Calculated properties

When InGa4AlP6 [R3] is calculated with r2SCAN+D4, the atomic volume is 20.9 Å^3/atom. When TiTaCoAl3 [Amm2, No. 38] is calculated with DFT (PBEsol), the atomic volume is 14.6 Å^3/atom. We ran DFT (PBEsol) on cubic Ag2O [Pn-3m] and found that its atomic volume is 17.4 Å^3/atom. In the lab, it shows a volume of 17.98 Å³/atom (diffraction). We ran r2SCAN meta-GGA on Hf2P2S [P-3m1, No. 164] and found that its atomic volume is 19.6 Å^3/atom. We ran DFT-LDA on HfCl3 [P63/mcm] and found that its atomic volume is 23.1 Å^3/atom. When WMoS4 [R3m] is calculated with MACE-MPA-0+D3(BJ) (machine-learned potential), the atomic volume is 17.6 Å^3/atom. We ran PBE+U on Co4GaAlO7 [P63/mmc] and found that its atomic volume is 11.4 Å^3/atom. We ran PET-OMat-S (machine-learned potential) on Cs2TlInBr6 [Fm-3m, No. 225] (at a pressure of 1.5 GPa) and found that its atomic volume is 37.9 Å^3/atom. We ran r2SCAN meta-GGA on Pd3Ni4Ge4Si [I4mm] (-1% biaxial strain in the (001) plane) and found that its atomic volume is 13.6 Å^3/atom. When Cd5Hg3S7Se [R3m] is calculated with Stillinger-Weber (force field), the atomic volume is 25.3 Å^3/atom. When NiAuSn8 [C222, No. 21] ((001) in-plane biaxial strain of +1%) is calculated with DFT (PBEsol), the atomic volume is 23.8 Å^3/atom. We ran DFT-LDA on ordered InTe0.5Se0.25S0.25 [Fmm2, No. 42] ((010) in-plane biaxial strain of +1%) and found that its atomic volume is 28.1 Å^3/atom. When δ-MoN [P63mc, No. 186] is calculated with PET-MAD-S 1.6 (machine-learned potential), the atomic volume is 10.1 Å^3/atom. Experimentally, it has a volume of 10.01 Å³/atom (diffraction). We ran GFN1-xTB (tight binding) on B6N5P [R32, No. 155] and found that its atomic volume is 10.2 Å^3/atom. When Mg2CuGeO4 [Cm, No. 8] is calculated with rev-vdW-DF2, the atomic volume is 10.4 Å^3/atom. When Ti4CoNiCu2 [P4mm, No. 99] ((110) in-plane biaxial strain of +3.6%) is calculated with DFT (PBE), the atomic volume is 14.6 Å^3/atom.